rubidium ferrite (RbFeO₂) (space group Cc) by r2SCAN+U → atomic volume 17.0 Å³ per atom [experimental value: RbFeO2 (Pbca): volume 16.86 Å³/atom (298 K, diffraction)]
TiRuS3 (space group P21/m) by r2SCAN+rVV10 → atomic volume 16.5 Å³ per atom
ScCoNi3As4 (space group P21/m) by r2SCAN+rVV10 → atomic volume 14.6 Å³ per atom
Rb₂CuVO₄ (space group Cmc2₁) by r2SCAN meta-GGA → atomic volume 17.3 Å³ per atom
Mg₂HfMoCo₄ (space group P4/mmm) by r2SCAN meta-GGA → atomic volume 14.0 Å³ per atom
LiAlBPN₄ (space group I-4) by r2SCAN meta-GGA → atomic volume 8.3 Å³ per atom
NbSeO4 (space group P21/c) by r2SCAN+rVV10 → atomic volume 15.3 Å³ per atom
Y3NiO6 (space group R-3) by r2SCAN+U → atomic volume 13.4 Å³ per atom
RuTaO₅ (space group P-1) by r2SCAN+rVV10 → atomic volume 11.1 Å³ per atom
AlTiSe₃ (space group P2₁/m) by r2SCAN+rVV10 → atomic volume 22.9 Å³ per atom
HoMnFeSi₂ (space group Cccm) by r2SCAN meta-GGA → atomic volume 15.3 Å³ per atom
Ag₃Cl₂F (space group I4/mmm) by r2SCAN meta-GGA → atomic volume 19.3 Å³ per atom
Fe₃C₄H₆S₃ (space group C2/m) by r2SCAN meta-GGA → atomic volume 14.3 Å³ per atom
C6ON4Se4 (space group Cm) by HSE06+D3 → atomic volume 15.6 Å³ per atom
CuNi₂PtO₅ (space group C2/m) by r2SCAN+U → atomic volume 10.5 Å³ per atom
Sc₃MgPtP₅ (space group P3m1) by r2SCAN+rVV10 → atomic volume 18.3 Å³ per atom